Calculated properties

Formula  Space group  Case  Functional  Remark  Formation energy [eV per atom]  expt.
In3GaTeSe3  Pm  sheet, 1 layer  r2SCAN+D3(BJ)  -  -0.54  -
Rb₅CuSb₂  R-3m  -  r2SCAN meta-GGA  -  -0.47  -
Sc3AlSe4Te2  C2  -  DFT (PBEsol)  -  -1.27  -
ZrSn₂S₂Se₄  Cm  isolated sheet, 1 ML  DFT-LDA  doubtful: it includes the strain energy of another functional's geometry  -0.67  -
CoPt₃Ni₃  Imm2  -  HSE06 hybrid DFT  -  -0.30  -
CaPbSn₂S₄  Imma  -  DFT (PBEsol)  -  -0.89  -
Pb₆Sn₆S₈Te₃Se  Cm  -  DFT-LDA  doubtful: it includes the strain energy of another functional's geometry  -0.46  -
HgZnSeTe  Pmn21  -  HSE06 hybrid DFT  doubtful: it includes the strain energy of another functional's geometry  -0.50  -
coesite (SiO2)  C2/c  -  WC  doubtful: it includes the strain energy of another functional's geometry  -2.72  formation enthalpy = -905.59 kJ/mol (coesite, 298 K)
Ta₃Ag  Pm-3n  -  HSE06 hybrid DFT  doubtful: it includes the strain energy of another functional's geometry  0.30  -
Mo₂Ir₅Pt  Amm2  -  r2SCAN meta-GGA  -  -0.31  -
Sc2Pd  Fd-3m  -  SOGGA  doubtful: it includes the strain energy of another functional's geometry  -0.62  -
Co₈Pt  I4/mmm  -  r2SCAN meta-GGA  -  -0.04  -
CdSnPAs  I2₁2₁2₁  -  HSE06 hybrid DFT  -  -0.18  -
Au₃AgIn₅  I-4m2  -  HSE06 hybrid DFT  doubtful: it includes the strain energy of another functional's geometry  -0.21  -
CaAlSiO₄F  C2/c  -  SevenNet-l3i5 (machine-learned potential)  -  -3.15  formation enthalpy = -2728 kJ/mol (298.15 K, thermodynamic retrieval using the calorimetric entropy)